Simulation summary

| crystal | space group | case | theory | remark | result | measured |
|---|---|---|---|---|---|---|
| Pt3Nb2 | #139 | - | DFT-r2SCAN | - | calculated band gap 0.00 eV | - |
| CaHg3O2 | C2/m | - | DFT-r2SCAN | - | net moment 0.00 μB per atom | - |
| CoZr3CsP2S2 | #166 | - | DFT-PBEsol | - | volume 19.5 Å³ per atom | - |
| LaPd2 | Cmcm | - | r2SCAN, for its lowest face | - | surface energy 0.94 J/m²; work function 3.43 eV | - |
| calcite-type FeBO3 | - | - | r2SCAN+U | - | volume 9.0 Å³ per atom | volume = 8.95 Å³/atom (diffraction) |
| CuNi3Dy3 | #63 | - | DFT-r2SCAN | - | bulk modulus 96 GPa | - |
| MnZnO2 | #141 | - | DFT-HSE06 | - | calculated least direct gap 2.36 eV; density 6.12 g/cm³; energy above competing phases 90 meV/atom | - |
| Ni3Ga3Ge4 | Im-3m | (110) surface, no spin | DFT-r2SCAN | - | surface energy 0.85 J/m² | - |
| Ba3Sc2W2O12 | Pn-3m | ion: Cu, by: interstitial, directions: 1 | r2SCAN (on a learned potential's structures, which DFT didn't relax again where its forces were small, with any size correction from that potential's own relaxations) | - | migration barrier for interstitial Cu along the easiest path 3.74 eV | - |
| Cr5S8 | #12 | - | DFT-HSE06 | - | calculated band gap 0.00 eV | - |
| Ag2Tb5Sb | #69 | (531) face | r2SCAN+rVV10 | - | work function 3.33 eV | - |
| GaCd2AgTe4 | #121 | - | HSE06 with spin-orbit coupling | - | calculated band gap 1.15 eV | - |
| Zn4Y3Li | #229 | - | DFT-r2SCAN | - | shear modulus 37 GPa; Young's modulus 92 GPa | - |
| NiZrGe | #189 | (21-31) face, NM calculation | r2SCAN+rVV10 | - | surface energy 2.16 J/m² | - |
| Ga6InNi8Nb | #221 | - | r2SCAN+rVV10 | - | volume 12.6 Å³ per atom | - |
| V4Sn3O16 | #12 | - | DFT-r2SCAN | - | electron self-trapping energy 0.50 eV; depth of the self-trapped electron's level 1.52 eV; depth of the level of an electron self-trapped on V 1.52 eV | - |
| Li2SiTeSe2 | Cmc21 | - | DFT-HSE06 | - | calculated least direct gap 2.97 eV; calculated band gap with spin-orbit coupling 2.69 eV | - |
| Al2Tl2Cd2Ti9C5 | #156 | - | r2SCAN+rVV10 | - | calculated band gap 0.00 eV | - |
| Zr2TeI2 | Cm | - | rev-vdW-DF2 | - | energy of formation -0.91 eV per atom | - |
| MgPt2Al2 | P-3m1 | (01-11) surface | DFT-r2SCAN | - | surface energy 1.19 J/m² | - |
| Cu2Hf4NaSi4As2Te2Cl | #139 | - | r2SCAN+rVV10 | - | calculated band gap 0.00 eV | - |
| Fe12NaAs6 | #162 | double counting: fixed, kelvin: 600 | r2SCAN+DMFT at 600 K with a fixed double counting | - | magnetic ions' share of the states at the poorer edge of the gap by DMFT, taken as 0 if there is no gap or a wide band sets it 0.00 % | - |
| PdMg7Ca24O32 | #12 | - | PBE0 | - | volume 12.8 Å³ per atom | - |
| Sn2Mg5Se3I8 | #164 | - | r2SCAN+rVV10 | - | net moment 0.00 μB per atom | - |
| cubic double perovskite NbAlSr2O6 | - | neutral oxygen monovacancy | DFT-r2SCAN | - | change of the net moment by a vacancy 0.00 μB | - |
| CuLu3O6 | #2 | - | r2SCAN+U+rVV10 | - | density 9.42 g/cm³; energy above competing phases 32 meV/atom | - |
| Cs5RbPtTe2 | Pnma | (210) surface | r2SCAN+rVV10 | - | surface energy 0.30 J/m² | - |
| VCuS3 | #20 | - | DFT-r2SCAN | - | bulk modulus 15 GPa | - |
| IrCa2Si3 | #191 | - | DFT-r2SCAN | - | bulk modulus 79 GPa | - |
| 4H-GaSb | - | - | DFT-r2SCAN | - | density 5.52 g/cm³; energy above competing phases 5 meV/atom; cohesive energy 2.92 eV/atom | GaSb (F-43m): density = 5.6137 g/cm³ (single crystal, 298 K), cohesive energy = 139 kcal/mol (four-coordinate structure) |
| AlCuFe6C | #216 | - | DFT-r2SCAN | - | shear modulus 26 GPa; Young's modulus 74 GPa | - |
| InV3O6 | C2/m | - | r2SCAN+rVV10 | the magnetic order is undecided | net moment 0.40 μB per atom | - |